Calculated properties

When barium zirconium titanium oxide (Ba$_{2}$ZrTiO$_{6}$) (Amm2, No. 38) is calculated with PBE, the effective mass of electrons is 0.71 m0.
When strontium tungsten molybdenum oxide (Sr$_{2}$WMoO$_{6}$) (Fm$\bar{3}$m, No. 225) is calculated with r2SCAN, the crystallographic density D$_{x}$ is 7.133 g/cm³, the nearest-neighbor distance averaged over all atoms is 2.134 Å, the a is 8.006 Å and the average W-site bond length (6 nearest neighbors) is 1.946 Å.
When tantalum niobium carbide (Ta$_{4}$NbC$_{5}$) (R$\bar{3}$m, No. 166) (-0.5% (0001) biaxial strain) is calculated with PBE, the cell volume per atom is 11 Å³ per atom.
When zirconium vanadium ruthenium silicide (Zr$_{2}$VRu$_{3}$Si$_{3}$) (Amm2, No. 38) is calculated with PBE, the density of states within about 0.2 eV of the Fermi energy is 0.642 states/eV per atom, the DOS spin polarization near E$_{F}$ is 17.74 % and the largest local magnetic moment (spin contribution) is 0.872 μ_B.
We ran PBE on a sheet of GeSb$_{2}$Te$_{4}$ (lattice fixed to that of SnSb$_{2}$Te$_{4}$) and found that its nearest-neighbor distance averaged over all atoms is 3.028 Å, its vertical distance between the top and bottom atoms is 10.71 Å and its average Ge-site bond length (6 nearest neighbors) is 3.031 Å.
We ran PBE on Sc4AlN5 (I4/mmm) (+1% uniaxial strain along [100]) and found that its strain-induced change in total energy is 1.174 meV per atom and its uniaxial stress (tension positive) is 3.662 GPa.
When barium zirconium lead oxide (Ba$_{2}$ZrPbO$_{6}$) (P4/mmm, No. 123) is calculated with SevenNet-0 (machine-learned potential) (remark: without LO-TO splitting), the highest-frequency Γ mode without LO–TO splitting is 643 cm⁻¹.
We ran LDA+U on a sheet of NiClI (-1% in-plane biaxial strain) (remark: doubtful) and found that its electron affinity χ is 5.5 eV.
When Nb (Im-3m) is measured, the volume is 18.56 Å³/atom (diffraction). When Nb (Fm-3m) is calculated with ADP (force field), the cell volume per atom is 17 Å³ per atom.
We ran LDA on indium aluminum nitride (InAlN$_{2}$) (P3m1, No. 156) (-1% (10$\bar{1}$0) biaxial strain) and found that its cell volume per atom is 13 Å³ per atom.
When tungsten molybdenum oxide (W$_{2}$MoO$_{9}$) (Cmmm, No. 65) (+2% (001) biaxial strain) is calculated with PBE, the a is 7.609 Å, the lattice parameter b is 13.15 Å, the unit-cell edge length c is 3.820 Å, the crystallographic density D$_{x}$ is 5.279 g/cm³, the nearest-neighbor distance averaged over all atoms is 1.928 Å and the minimum first-shell distance around W is 1.910 Å.
When zirconium hafnium nitride (ZrHfN$_{2}$) (P$\bar{6}$m2, No. 187) is calculated with PET-OMat-S (machine-learned potential), the cell volume per atom is 12 Å³ per atom.
When tantalum niobium oxide (TaNbO$_{5}$) (Cm, No. 8) is calculated with GLLB-SC, the effective mass of electrons is 0.97 m0.
When KAuSeO$_{6}$ (P312, No. 149) (at 4 GPa) is calculated with PBE (remark: without LO-TO splitting), the highest-frequency Γ mode without LO–TO splitting is 662 cm⁻¹.
We ran PBEsol on Na$_{3}$AsSe$_{4}$ (I$\bar{4}$3m, No. 217) (lattice fixed to that of Na$_{3}$PSe$_{4}$) and found that its bulk modulus B$_{0}$ is 26 GPa.
When Ge3HfO8 (P2/m) is calculated with r2SCAN, the effective mass of electrons is 0.31 m0.
We ran Stillinger-Weber (force field) on Cd$_{2}$SSe (P3m1, No. 156) (-1.5% (11$\bar{2}$0) biaxial strain) and found that its strain-induced change in total energy is 4.487 meV per atom and its average of the two in-plane principal stresses (tension taken as positive) is -1.855 GPa.
When Zn2Ga3AlO8 (R-3m) (+1.5% biaxial strain in the (0001) plane) is calculated with PBEsol (remark: doubtful), the direction-averaged hole mass m$_{h}$ (harmonic mean) is 1.415 m0.
We ran HSE06@PBE on SnGe$_{2}$N$_{4}$ (R3m, No. 160) and found that its computed electronic band gap is 2.1 eV.
We ran PBE+D3(BJ) on Sb$_{2}$PClI$_{2}$ (Pmc2$_{1}$, No. 26) and found that its direction-averaged hole mass m$_{h}$ (harmonic mean) is 0.864 m0.
We ran PBEsol on CrNbS$_{2}$O$_{10}$ (P4, No. 75) and found that its cell volume per atom is 11 Å³ per atom.
We ran PBE on HfW$_{5}$CN$_{5}$ (P3m1, No. 156) and found that its cell volume per atom is 11 Å³ per atom.
When GaInAsSb (R3m, No. 160) is calculated with PET-OMat-S (machine-learned potential), the bulk modulus B$_{0}$ is 46 GPa.
When BaBi2Ni2O7 (R32) is calculated with PBE+U, the a is 5.629 Å and the unit-cell edge length c is 24.82 Å.
We ran PET-OMat-S (machine-learned potential) on SnSi$_{4}$C$_{2}$Ge$_{3}$ (Cm, No. 8) and found that its bulk modulus B$_{0}$ is 95 GPa.
When CaSn2O5 (Cmcm) is calculated with r2SCAN, the computed minimum direct band gap is 2.261 eV.
We ran r2SCAN on a sheet of P2Se3 (+2% uniaxial strain in its plane, at right angles to a shortest lattice vector, other dimensions held) and found that its valence band maximum below the vacuum level is 5.7 eV.
We ran PBE on La$_{4}$SbP$_{3}$ (Pm$\bar{3}$m, No. 221) and found that its bulk modulus B$_{0}$ is 67 GPa.
In the lab, SnO2 (tetragonal) shows a band gap of 3.6 eV (bulk value). When tin oxide (SnO$_{2}$) (P6$_{2}$22, No. 180) is calculated with HSE06@PBE, the computed electronic band gap is 3.7 eV.
We ran PBEsol on LiNiOS (R3m, No. 160) (at 8 GPa) and found that its density of states within about 0.2 eV of the Fermi energy is 0.522 states/eV per atom and its ⟨v$_{F}$⟩ is 2.941 10⁵ m/s.
When InGa$_{4}$P$_{2}$Sb$_{3}$ (R3m, No. 160) is calculated with PET-OMat-S (machine-learned potential), the cell volume per atom is 27 Å³ per atom.
We ran HSEsol on Ta2NbVO10 (Pm) and found that its computed electronic band gap is 2.9 eV.